First-principles data

formula, space group, system, method, remark, result, observed
Hf-Zr-Pd-In compound HfZrPd₄In₂, P-6m2, "neutral In-on-Pd antisite (InPd) (next to 3 Hf, 3 In, 4 Pd and 1 Zr), 32-atom supercell", r2SCAN meta-GGA, -, mean outward shift of the defect site's first shell of neighbours 0.078 Å; largest shift of a host atom 0.252 Å, -
strontium magnesium vanadium oxide Sr₂MgV₂O₈, R-3m, -, DFT (PBEsol), doubtful: the cell and its end members may not have kept one structure, energy of mixing from Sr3V2O8 and Mg3V2O8 in the R-3m structure 92.77 meV/atom, -
Ba₂SiTe₄, Ama2, -, HSE06 hybrid DFT, -, calculated band gap 2.07 eV, -
orthorhombic AgAlO₂, -, "Fe replacing Al (FeAl), on 1 of 8 sublattice sites", HSE06 hybrid DFT, -, calculated widest gap near the Fermi level 2.318 eV; calculated gap between filled and empty levels 2.318 eV; net spin moment of the cell 5 μB; largest spin moment on one atom 4.127 μB, undoped AgAlO2 (Pna21): band gap = 2.95 eV (powder)
titanium palladium germanide TiPdGe, P31m, -, mBEEF, -, density of states within about 0.4 eV of the Fermi level 0.581 states/eV per atom, -
lanthanum platinum germanide LaPtGe₃, I4mm, -, TM, -, density of states within about 0.2 eV of the Fermi level 0.263 states/eV per atom, -
MgHf5Ir6, C2/m, "Fe substituting for Ir (next to 6 Hf, 4 Ir and 2 Mg), 1 in 12", r2SCAN meta-GGA, -, substitution energy 1.83 eV, -
Y₂I₂Cl, C2/m, "Hf replacing Y (HfY) (next to 1 Cl), on 1 of 12 sublattice sites", r2SCAN+D3(BJ)-ATM, -, calculated widest gap near the Fermi level 0.622 eV; calculated gap between filled and empty levels 0.622 eV, -
Ba-Ni-Ga compound BaNiGa₂, Cmcm, -, HSE06 hybrid DFT, -, density of states within about 0.2 eV of the Fermi level 0.464 states/eV per atom, -
RuPtGa2, P4/mmm, "neutral Pt vacancy, 32-atom cell", r2SCAN meta-GGA, -, largest shift of a host atom 0.114 Å, -
magnesium cadmium selenide Mg₃CdSe₄, P-43m, "P replacing Se (PSe), on 1 of 16 sublattice sites", HSE06 hybrid DFT, "doubtful: a missing or small moment may come from starting with too little spin, or none", substitution energy 3.44 eV, -
Ge₂Si₉C, Cm, "neutral Ge-on-Si antisite (GeSi) (site 1 of 5), 48-atom supercell", r2SCAN meta-GGA, -, mean outward shift of the defect site's first shell of neighbours 0.054 Å; largest shift of a host atom 0.057 Å, -
La-Pd-Zn compound La₂Pd₃Zn₆, P31m, "neutral vacant La site (VLa), relative to the pure elements, supercell of 33 atoms", r2SCAN meta-GGA, -, defect formation energy 3.60 eV, -
Sr-Zr-Pd compound SrZrPd₂, P4/mmm, "(110) surface plane, 7.2-Å-thick slab", r2SCAN+SOC, doubtful: it includes the strain energy of another functional's geometry, surface energy 0.90 J/m², -
α-Pt₂Si, -, "Mn replacing Pt (MnPt), on 1 of 16 sublattice sites", AM05, doubtful: it includes the strain energy of another functional's geometry, substitution energy 0.89 eV, -
strontium calcium iridium oxide Sr₃CaIrO₆, R-3c, "N replacing O (NO), on 1 of 24 sublattice sites", vdW-DF-cx, doubtful: it includes the strain energy of another functional's geometry, substitution energy 3.55 eV, -